Simulation summary

Ag3AuCu2Sn2 (space group Pm) by PW91 → electronic density of states near the Fermi level (within about 0.2 eV) 0.277 states/eV per atom
Ga3AlP3Sb (space group Pmm2, no. 25) by GFN1-xTB (tight binding) (remark: without LO-TO splitting) → ω_max(Γ) 401 cm⁻¹
Ni2Si (space group Pnma, no. 62), +1% uniaxial strain along [100] by PBEsol → electronic density of states near the Fermi level (within about 0.4 eV) 0.411 states/eV per atom, strain-induced change in total energy 0.648 meV atom⁻¹, uniaxial stress σ (positive in tension) 1.583 GPa
Cs4As3Cl3 (space group Cm), +1% biaxial strain in the (001) plane by PBE+D3 → mean atomic volume 44 Å3/atom
HgZn3Se2Te2 (space group P3m1), -1.5% biaxial strain in the (0001) plane by PBE → mean atomic volume 28 Å3/atom
MgZnSi2O6 (space group R3) by LDA → E_form -2.9 eV atom⁻¹
Zn3SSeTe (space group P3m1, no. 156) by PET-OMat-S+D3(BJ) (machine-learned potential) → E_form -0.6 eV atom⁻¹
moschelite (HgI), +1.5% uniaxial strain along [100] by LDA → mean atomic volume 32 Å3/atom; vs experiment: unstrained HgI (I4/mmm): volume 35.39 Å³/atom (diffraction)
ZrTaSi4 (space group F222, no. 22), +1% uniaxial strain along [001] by PET-MAD-S 1.6 (machine-learned potential) → strain-induced change in total energy 1.268 meV atom⁻¹, uniaxial stress σ (positive in tension) 2.717 GPa
TaNbO5 (space group Pm) by GW (G0W0@PBE) → calculated bandgap 3.0 eV
S (space group P3121, no. 152) by PBE+D3 (remark: without LO-TO splitting) → ω_max(Γ) 462 cm⁻¹; vs experiment: S (Fddd): highest zone-centre phonon 477 cm⁻¹ (the highest of the modes with A_g symmetry, below 20 K, by vibrational spectroscopy)
KNi2In9 (space group P6/mmm, no. 191), -1% biaxial strain in the (11-20) plane by PET-OMat-S (machine-learned potential) → strain-induced change in total energy 1.004 meV atom⁻¹, mean in-plane stress (negative in compression) -0.661 GPa
BiFeAl2O6 (space group R3) by HSE06 (remark: not the ground state) → calculated bandgap 2.7 eV
In2TeS (space group R-3m, no. 166) by PET-OMAD-S (machine-learned potential) → wavenumber of the lowest-lying optical phonon at the Brillouin zone centre (negative if imaginary) 76.93 cm⁻¹
tetragonal SrRuO3 (space group I4/mcm, no. 140), -1% biaxial strain in the (001) plane by PBE → strain perpendicular to the (001) plane 0.842 %
Hg2Zn6S7Se (space group P3m1, no. 156), +2% biaxial strain in the (11-20) plane, other dimensions held by HSE06@PBE → calculated bandgap 1.5 eV
YInN2 (space group P4/nmm), on the lattice of ScInN2 by PBE → polycrystalline shear modulus in the Voigt-Reuss-Hill approximation 138.6 GPa, VRH Young's modulus 353.0 GPa, elastic stiffness coefficient c11 445.7 GPa, elastic stiffness coefficient c12 193.6 GPa, elastic stiffness coefficient c13 156.0 GPa
CuAu-ordered AgInSe2 (space group P-4m2, no. 115), +1.5% biaxial strain in the (110) plane by MACE-MPA-0+D3(BJ) (machine-learned potential) (remark: without LO-TO splitting) → ω_max(Γ) 199 cm⁻¹; vs experiment: unstrained AgInSe2 (I-42d): highest zone-centre phonon 219 cm⁻¹ (single crystal, polarised far-infrared reflectivity at room temperature)
In2Ga2SSe3 (space group P3m1, no. 156), +2.4% biaxial strain in the (0001) plane by PBE+D3(BJ) → strain perpendicular to the (0001) plane -1.508 %
Ti2TaNbN4 (space group P2/m, no. 10) by vdW-DF-cx → mean atomic volume 10 Å3/atom
Sr2HfTiO6 (space group P4mm, no. 99) by SevenNet-l3i5 (machine-learned potential) → E_form -3.2 eV atom⁻¹
Ge5Si (space group P-3m1, no. 164), -3% biaxial strain in the (0001) plane by LDA → mean atomic volume 21 Å3/atom
kieserite-type H2CoSeO5 by RPBE+U → maximum local spin moment 2.753 μ_B
ZrTiN2O (space group Cm, no. 8), at 10 GPa by PBE → hole effective mass (harmonic mean over directions) 0.854 m_0
CuZnAlP2 (space group Pmmm, no. 47), on the lattice of CuZnAlAs2 by PBE → mean nearest-neighbour distance 2.535 Å, P-site bond length averaged over the 6 nearest neighbours 2.559 Å
hexagonal diamond (C) by AM05 → elastic stiffness coefficient c33 1335 GPa, elastic stiffness coefficient c44 458.8 GPa
zinc-blende GaSb (space group F-43m, no. 216) by LAK → mean atomic volume 31 Å3/atom
SnC3Si (space group R3m, no. 160), at 12 GPa by mBJ → calculated minimum direct band gap 0.644 eV
Hf2Ag (space group I4/mmm) by MACE-MPA-0 (machine-learned potential) → mean atomic volume 21 Å3/atom
YLuTa2O8 (space group C2, no. 5), +2% uniaxial strain along [010] by r2SCAN (remark: doubtful) → me* 1.45 m_0
NaMg4Sc (space group F-43m, no. 216), +2.4% uniaxial strain along [111], other dimensions held by PBEsol → mean nearest-neighbour distance 3.135 Å, shortest Sc–X distance (X in the first shell) 3.482 Å, distance from Sc to its farthest first-shell neighbor 3.720 Å
KNbO3 (space group Pm-3m), -1.6% uniaxial strain along [111] by rev-vdW-DF2 → mean atomic volume 13 Å3/atom; vs experiment: unstrained KNbO3 (P4mm): volume 12.98 Å³/atom (diffraction)